crystal	space group	system	functional	remark	result	measured
(100) B-type O3Sc2 surface	-	slab thickness = 4.3 Å	DFT (PBEsol)	-	surface energy 1.30 J/m2	-
C2TaY	R-3m, no. 166	Nb substitutional on Ta, 1-in-7 replacement	DFT-LDA	-	substitution energy 0.28 eV	-
SSeTe4Zn6	P-4m2, no. 115	-	Stillinger-Weber (force field)	-	volume 26.0 Å³/atom	-
(101) AlKTe2 surface	I4/mcm, no. 140	slab thickness = 8.0 Å	PBE+D3	-	computed smallest direct gap 2.120 eV	-
MoSe4Ta	P-6m2, no. 187	Cl substitutional on Se (next to 3 Mo), 1-in-16 replacement	optB88-vdW	doubtful: it includes the strain energy of another functional's geometry	substitution energy 0.11 eV	-
(110) ordered Sn0.5Si0.5O2 surface	C222_1, no. 20	slab thickness = 10.2 Å	DFT (PBEsol)	-	surface energy 0.46 J/m2	-
(001) NaCl-type BrCs surface	-	slab thickness = 14.4 Å	HSE06 hybrid DFT	-	ionization energy 6.40 eV	BrCs (Pm-3m): ionisation energy = 7.29 eV (photoelectric threshold)
F4Sn	I4/mmm, no. 139	2D sheet, 3-layer-thick film	r2SCAN+D3(BJ)	-	computed smallest direct gap 4.364 eV	-
CoFe	Cmmm, no. 65	-	DFT (PBEsol)	-	volume 10.9 Å³/atom	CoFe (Pm-3m): volume = 11.66 Å³/atom (diffraction)
NiAs-type STi	-	Pb substitutional on Ti, 1-in-18 replacement	r2SCAN+SOC	-	density of states within about 0.4 eV of the Fermi level 0.672 states/eV per atom	-
B2SiV5	Fmmm, no. 69	-	DFT-LDA	-	density of states within about 0.4 eV of the Fermi level 0.450 states/eV per atom	-
(11-20) NiAs-type AuSn surface	-	slab thickness = 4.3 Å	DFT (PBEsol)	-	surface energy 0.68 J/m2	-
(10-10) delta′-NNb surface	P6_3/mmc, no. 194	slab thickness = 5.2 Å	optB88-vdW	-	density of states within about 0.2 eV of the Fermi level 0.766 states/eV per atom	-
HfSSe	P3m1, no. 156	2D sheet, 2-layer-thick film	DFT-LDA	-	cleavage energy 0.27 J/m2	-
Hf3Se8V	-	As substitutional on Se (next to 3 Hf) in a sheet, 4.17% As doping	DFT (PBEsol)	-	height between the outermost atoms 3.294 Å; mean distance from the doped site to its 3 nearest neighbours 2.627 Å	-
(100) ordered InP0.6Sb0.4 surface	I-4m2, no. 119	slab thickness = 8.7 Å	r2SCAN meta-GGA	doubtful: it includes the strain energy of another functional's geometry	surface energy 0.53 J/m2	-
SSe5W3	-	2D sheet	PET-OMAD-S+D3(BJ) (machine-learned potential)	-	energy of formation -0.48 eV/atom	-
MoSSe	P-6m2, no. 187	neutral missing S atom, 24-atom supercell	GFN1-xTB (tight binding)	doubtful: it relaxed to a cell whose proportions differ from the given one's by over 8%	computed gap between filled and empty levels 0.193 eV	-
AlIn3N6Sc2	C2/m, no. 12	-	PET-MAD-S 1.6 (machine-learned potential)	-	shear modulus (Hill average) 121.2 GPa; Young's modulus (Hill average) 304.3 GPa; Poisson's ratio (Hill average) 0.255; longitudinal speed of sound in a polycrystal 7.469 km/s; transverse speed of sound in a polycrystal 4.282 km/s; elastic Debye temperature 629.0 K	-
C2SiW	P3m1, no. 156	B substitutional on C (next to 3 Si and 1 W), 1-in-18 replacement	MACE-MPA-0 (machine-learned potential)	-	substitution energy 1.00 eV	-
GaAlP2	P3m1	neutral Al vacancy (site 3 of 3), 36-atom cell	DFT (PBEsol)	-	mean outward shift of the defect site's first shell of neighbours -0.177 Å; largest shift of a host atom 0.208 Å	-
(001) Co2Cu surface	P2/m, no. 10	slab thickness = 18.2 Å	rev-vdW-DF2	doubtful: it includes the strain energy of another functional's geometry	surface energy 1.93 J/m2	-
scheelite-type GeHfO4	-	-	DFT (PBEsol)	-	volume 10.2 Å³/atom	volume = 10.34 Å³/atom (diffraction)
WMoSe2Te2	P3m1	Bi substituting for Te (next to 3 W), 1 in 8	PBE+D3(BJ)	doubtful	net spin moment of the cell 0.252 μB; largest spin moment on one atom 0.023 μB	-
NaSbTe2	R-3m, no. 166	-	DFT (PBEsol)	-	lattice constant a 4.357 Å; lattice constant c 22.53 Å; density 5.378 g/cm³; mean distance to the nearest neighbour 3.100 Å; shortest distance between two atoms 3.059 Å	NaSbTe2 (cubic, Fm-3m): density = 5.24 g/cm³ (calculated from lattice parameters; quenched, metastable)
SeTe2Zn3	P3m1, no. 156	neutral missing Zn atom (site 4 of 6), pure-element reservoirs, 36-atom supercell	PET-OMat-S (machine-learned potential)	-	defect formation energy 1.92 eV	-
Ga6Sb4AsP	Cm	-	PET-MAD-S 1.6 (machine-learned potential)	-	longitudinal speed of sound in a polycrystal 4.357 km/s; transverse speed of sound in a polycrystal 2.555 km/s; elastic Debye temperature 283.8 K	-
BrCaH	P4/nmm, no. 129	2D sheet, 3-layer-thick film	PET-OMAD-S+D3(BJ) (machine-learned potential)	-	cleavage energy 0.53 J/m2	-
xenotime O4PY	-	-	HSE06@PBE	-	computed widest gap near the Fermi level 7.982 eV; computed gap between filled and empty levels 7.982 eV	optical gap = 8.55 eV (powder, 7 K, exciton peak in VUV luminescence excitation spectrum)
HfSe3TeZr	P3m1, no. 156	Bi substitutional on Te, 1-in-4 replacement	r2SCAN+D3(BJ)	-	substitution energy 1.73 eV	-
(001) tetragonal gamma-AlLiO2 surface	-	slab thickness = 4.7 Å	DFT (PBEsol)	-	ionization energy 6.12 eV	-
Ca2Cl3F	Pn-3m	-	DFT (PBEsol)	-	density 2.589 g/cm³; mean distance to the nearest neighbour 2.776 Å; lattice constant a 6.412 Å; mean distance from F to its 4 nearest neighbours 2.776 Å; mean distance from Cl to its 4 nearest neighbours 2.776 Å	-